Calculated properties

Task: estimate the PET-OMAD-S (machine-learned potential) result for orthorhombic TaWO5 (#38) (under biaxial strain of +4.5% in the (100) plane).
Answer: volume 14.6 Å3/atom

Q: What does r2SCAN+D3(BJ) give for hcp lanthanum (under uniaxial strain of +1.2% in the [11-20] direction)?
A: The volume is 36.8 Å3/atom.
As measured, unstrained La (Fm-3m) has a volume of 37.30 Å³/atom (diffraction).